formula & symmetry & case & experiment & method & remark & atomic volume [A^3/atom] \\
\hline
trititanium aluminide & P6$_3$/mmc & - & volume 16.72 Å³/atom (300 K, diffraction) & rev-vdW-DF2 & - & 16.4 \\
V-Al compound VAl$_{10}$ & Fd$\bar{3}$m & - & - & rev-vdW-DF2 & - & 17.1 \\
Sc$_7$P$_3$ (scandium phosphide) & P6$_3$mc & - & - & rev-vdW-DF2 & - & 19.4 \\
vanadium dichloride & C2/m & - & - & rev-vdW-DF2 & open d shells are described poorly without a U & 20.8 \\
ditantalum silicide & I4/mcm & - & - & rev-vdW-DF2 & - & 16.1 \\
F3 O1 W1 & P2$_1$2$_1$2$_1$ & - & - & rev-vdW-DF2 & open d shells are described poorly without a U & 12.9 \\
zirconium monobromide & R$\bar{3}$m & - & volume 24.86 Å³/atom (diffraction) & rev-vdW-DF2 & - & 25.1 \\
zinc-blende CuCl & F-43m & - & volume 19.90 Å³/atom (diffraction) & rev-vdW-DF2 & has imaginary modes & 19.5 \\
Mo$_3$B$_2$ (molybdenum boride) & P4/mbm & - & - & rev-vdW-DF2 & - & 11.4 \\
RuB2 & Pmmn & - & volume 8.97 Å³/atom (diffraction) & rev-vdW-DF2 & has imaginary modes & 9.0 \\
WCl2 & Cmce & - & - & rev-vdW-DF2 & - & 25.2 \\
CaF2-type cobalt disilicide & - & - & volume 12.87 Å³/atom (diffraction) & rev-vdW-DF2 & - & 12.8 \\
nickel monophosphide & Pbca & - & volume 12.72 Å³/atom (diffraction) & rev-vdW-DF2 & - & 12.7 \\
rutile palladium dioxide & - & - & - & rev-vdW-DF2 & has imaginary modes; open d shells are described poorly without a U & 10.9 \\
Hf-Al compound Hf$_5$Al$_3$ & P6$_3$/mcm & - & - & rev-vdW-DF2 & has imaginary modes & 20.0 \\
V$_3$P (vanadium phosphide) & P4$_2$/n & - & - & rev-vdW-DF2 & - & 12.7 \\
hexagonal rhodium monoboride & - & - & - & rev-vdW-DF2 & - & 10.2 \\
Nb$_5$P$_3$ (niobium phosphide) & Pnma & - & - & rev-vdW-DF2 & - & 15.7 \\
D022 tantalum trialuminide & I4/mmm & - & volume 15.75 Å³/atom (293 K, diffraction) & rev-vdW-DF2 & - & 15.8 \\
rock-salt niobium monocarbide & Fm$\bar{3}$m & - & volume 11.16 Å³/atom (diffraction) & rev-vdW-DF2 & - & 11.2 \\
D023 hafnium trialuminide & - & - & - & rev-vdW-DF2 & - & 17.0 \\
TiBr2 & P-3m1 & - & - & rev-vdW-DF2 & has imaginary modes; open d shells are described poorly without a U & 23.4 \\
B2 ScAl & Pm$\bar{3}$m & - & - & rev-vdW-DF2 & - & 19.0 \\
δ-niobium dihydride & - & - & volume 7.92 Å³/atom (diffraction) & rev-vdW-DF2 & - & 7.8 \\
gamma-Ni$_{31}$Si$_{12}$ & - & - & volume 11.01 Å³/atom (diffraction) & rev-vdW-DF2 & - & 10.9 \\
Sc$_3$P$_2$ (scandium phosphide) & Pnma & - & - & rev-vdW-DF2 & - & 18.6 \\
MnP-type palladium monosilicide & Pnma & - & volume 14.51 Å³/atom (diffraction) & rev-vdW-DF2 & - & 14.9 \\
cubic trivanadium silicide & - & - & volume 13.15 Å³/atom (diffraction) & rev-vdW-DF2 & - & 12.8 \\
CuAl2 & I4/mcm & θ phase structure & volume 14.96 Å³/atom (diffraction) & PBEsol & - & 14.5 \\
TiP-type hafnium phosphide & P6$_3$/mmc & - & - & rev-vdW-DF2 & - & 17.9 \\
HfBr3 & P63/mcm & - & - & rev-vdW-DF2 & has imaginary modes; open d shells are described poorly without a U & 30.4 \\
Hf$_3$P$_2$ (hafnium phosphide) & Pnma & - & volume 17.84 Å³/atom (293 K, diffraction) & rev-vdW-DF2 & - & 17.9 \\